Formula; Symmetry; Case; Method; Remark; Result; lab value
ordered NaIn0.5Ga0.5S2; I-42m, no. 121; -; DFT-LDA; -; "hole mass (harmonic mean over directions) 1.281 m_e; shear modulus (Hill average) 8.18 GPa; Young's modulus (Hill average) 23.18 GPa; elastic constant C11 52.82 GPa; elastic constant C12 49.01 GPa"; -
stannite copper zinc tin sulfide; -; -; HSE06 hybrid DFT; -; calculated smallest direct gap 1.161 eV; -
pyrite-type magnesium dioxide; -; -; HSE06 hybrid DFT; -; calculated smallest direct gap 6.424 eV; MgO2 (Pa-3): optical gap 4.41 eV (nanostructure, UV-Vis absorption)
YMn2Ga2C; P4/mmm; -2% uniaxial strain along [100]; DFT-LDA; -; net moment 0.27 μB per atom; -
BaWSe4; I4_1/amd, no. 141; (001)-plane biaxial strain: +2%, cell clamped out of plane; r2SCAN meta-GGA; without LO-TO splitting; top optical phonon 317 cm⁻¹; -
Al6P2AsSb3; P3m1, no. 156; using the Ga6P2AsSb3 cell parameters; r2SCAN meta-GGA; -; calculated band gap 0.64 eV; -
potassium hexafluororuthenate(V); R-3, no. 148; -; AM05; doubtful: it relaxed to a cell whose proportions differ from the given one's by over 8%; largest spin moment on one atom 1.962 μB; -
AsTaO4; I4_1/a, no. 88; -; r2SCAN meta-GGA; -; calculated band gap 2.35 eV; -
zirconium(IV) telluride; R-3m, no. 166; +2.4% [11-20] uniaxial strain; vdW-DF3-opt2; -; "density of states within about 0.2 eV of the Fermi level 0.299 states/eV per atom; mean Fermi velocity 4.949 10⁵ m/s; energy relative to the unstrained cell 3.006 meV/atom; uniaxial stress, positive in tension 1.337 GPa"; -
Ru2NiPtO8; Immm, no. 71; -; DFT (PBEsol); -; "density 7.957 g/cm³; mean distance to the nearest neighbour 1.922 Å; lattice constant a 6.160 Å; lattice constant b 6.248 Å; lattice constant c 6.332 Å; mean distance from the Ni site to its 6 nearest neighbours 1.955 Å"; -
V2W3CN4; P3m1, no. 156; -; DFT (PBEsol); -; resistivity at 300 K 22.9 μΩ cm; -
manganese(II) telluride; Cmc2_1, no. 36; +0.8% [100] uniaxial strain; PBE0-1/3; -; net moment 0.00 μB per atom; -
Sr2IrRuFe2Si4; C222, no. 21; -; PBEsol+DMFT; -; "largest lasting moment of a d shell in the paramagnet 0.510 μB; largest instantaneous moment of a d shell 1.766 μB; mass enhancement of the quasiparticles 1.427"; -
ordered Mg0.2Cd0.8Se; I-4, no. 82; -; HSE06 hybrid DFT; -; volume 28.4 Å³ per atom; -
Mn2GeSe4; I-42m, no. 121; -; DFT (PBEsol); -; energy of formation -0.28 eV per atom; -
B6N2P2SbAs; P1, no. 1; -; r2SCAN meta-GGA; -; "density 4.079 g/cm³; mean distance to the nearest neighbour 1.657 Å; lattice constant a 5.327 Å; lattice constant b 5.503 Å; lattice constant c 5.590 Å; mean distance from the B site to its first shell of neighbours 1.604 Å"; -
CaAgZnSi2; I-4m2, no. 119; -; HSEsol; -; "elastic constant C33 170.7 GPa; elastic constant C44 62.40 GPa; Poisson's ratio (Hill average) 0.237; longitudinal speed of sound in a polycrystal 5.627 km/s; transverse speed of sound in a polycrystal 3.303 km/s; elastic Debye temperature 415.3 K"; -
ordered In0.5Ga0.5As0.75Sb0.25; Cmm2, no. 35; -; r2SCAN meta-GGA; -; energy of formation -0.33 eV per atom; -
ZrMoV4; F-43m, no. 216; -; DFT (PBEsol); -; calculated band gap 0.00 eV; -
La2Zn2AsSbO2; P4mm, no. 99; (001)-plane biaxial strain: +2.4%, cell clamped out of plane; DFT (PBEsol); without LO-TO splitting; top optical phonon 379 cm⁻¹; -
ordered In0.25Al0.75Sb; P3m1, no. 156; (11-20) plane strained biaxially by +3%; PET-OMat-S (machine-learned potential); -; "energy relative to the unstrained cell 15.62 meV/atom; mean in-plane stress, positive in tension 2.570 GPa"; -
ordered Hf0.5Zr0.5Mn2; F-43m, no. 216; -; HSE06 hybrid DFT; -; calculated band gap 0.00 eV; -
La3CoSn; Pm-3m, no. 221; (111)-plane biaxial strain: +1.6%, cell clamped out of plane; r2SCAN meta-GGA; without LO-TO splitting; top optical phonon 117 cm⁻¹; -
TlS3Cl; R3m, no. 160; -; r2SCAN meta-GGA; -; volume 30.1 Å³ per atom; -
Na2YInO4; P2/m, no. 10; -; WC; -; calculated smallest direct gap 2.422 eV; -
ordered LiMg0.5Zn0.5H3; R3, no. 146; 3 GPa; DFT (PBEsol); -; volume 8.2 Å³ per atom; -
wolframite-type gallium orthotantalate; P2/c, no. 13; (001) plane strained biaxially by +1.2%; r2SCAN meta-GGA; -; volume 10.8 Å³ per atom; -
ZrTiNbAu; P4mm; -; PET-OMat-S (machine-learned potential); -; energy of formation -0.28 eV per atom; -
VIr3; Pm-3m; +3% uniaxial strain along [001]; WC; -; "density of states within about 0.2 eV of the Fermi level 0.589 states/eV per atom; mean Fermi velocity 4.612 10⁵ m/s; uniaxial stress, positive in tension 12.30 GPa"; -
HgBr; I4/mmm; -; rev-vdW-DF2; -; lowest optical phonon at the zone centre (negative if imaginary) 33.60 cm⁻¹; -
MgScPdCu; F-43m, no. 216; -; r2SCAN meta-GGA; -; "electron-phonon coupling constant λ 0.384; electrons' mean free path at 300 K 7.464 nm"; -
ordered In0.5Ga0.5Br3; C2, no. 5; -; r2SCAN+D3(BJ); -; mean distance from the Br site to its 2 nearest neighbours 2.616 Å; -